formula & symmetry & theory & volume per atom [Å3/atom] & experimental value \\
\hline
In2SiS & I-42d, tetragonal & HSE06+D3 & 26.1 & - \\
Sc24CrSe24S23 & P1, triclinic & DFT (r2SCAN) & 21.1 & - \\
barium dititanate & Cmce, orthorhombic & DFT (r2SCAN) & 13.2 & BaTi2O5 (C2): volume = 12.70 Å³/atom (293 K, diffraction) \\
thorite (thorium orthosilicate) & - & DFT (r2SCAN) & 13.5 & volume = 13.43 Å³/atom (diffraction) \\
Bi16CdNi7O48 (bismuth cadmium nickel oxide) & C2/m, monoclinic & r2SCAN+U & 12.8 & - \\
La2Pt4B (lanthanum platinum boride) & P2_1/m, monoclinic & DFT (r2SCAN) & 20.3 & - \\
CuHgInTe3 & C2221 & r2SCAN+rVV10 & 31.4 & - \\
Cu2AlBO4 & I-4, tetragonal & DFT (r2SCAN) & 9.4 & - \\
NaSr15Cu8O24 (sodium strontium copper oxide) & C2, monoclinic & r2SCAN+U & 14.4 & - \\
BeZnGe2As4 & I-4, tetragonal & DFT (r2SCAN) & 21.1 & - \\
Sr16TiSn15O48 (strontium titanium tin oxide) & I4/m, tetragonal & hybrid DFT (HSE06) & 13.1 & - \\
CuAl3P2Se2 & P-4m2, tetragonal & hybrid DFT (HSE06) & 21.2 & - \\
Pr3Th5As8 (praseodymium thorium arsenide) & R-3m, rhombohedral & DFT (r2SCAN) & 27.5 & - \\
BaTaS3 (barium tantalum sulfide) & P6_3/mmc, hexagonal & DFT (PBEsol) & 22.4 & volume = 23.31 Å³/atom (diffraction) \\
M-yttrium tantalate & - & DFT (r2SCAN) & 12.3 & YTaO4 (P2/c): volume = 12.22 Å³/atom (diffraction) \\
Ca2WO5 (calcium tungsten oxide) & P2_1/c, monoclinic & DFT (r2SCAN) & 12.8 & - \\
NdBN & Cmcm, orthorhombic & DFT (r2SCAN) & 13.4 & - \\
TiVO4 (titanium vanadium oxide) & C2/m, monoclinic & DFT (r2SCAN) & 10.2 & - \\
YRh3P2 & C2/m & DFT (r2SCAN) & 15.4 & - \\
La7Ag8GaO16 (lanthanum silver gallium oxide) & Cm, monoclinic & B3LYP & 19.3 & - \\
Dy2Tm3S6 (dysprosium thulium sulfide) & C2/m, monoclinic & DFT (r2SCAN) & 22.0 & - \\
YTaGe & P4/nmm & r2SCAN+rVV10 & 20.9 & - \\
KTl intermetallic & P6_3/mmc, hexagonal & optB86b-vdW & 38.0 & - \\
Ba2Ta2O7 (barium tantalum oxide) & Cmcm, orthorhombic & hybrid DFT (HSE06) & 14.8 & - \\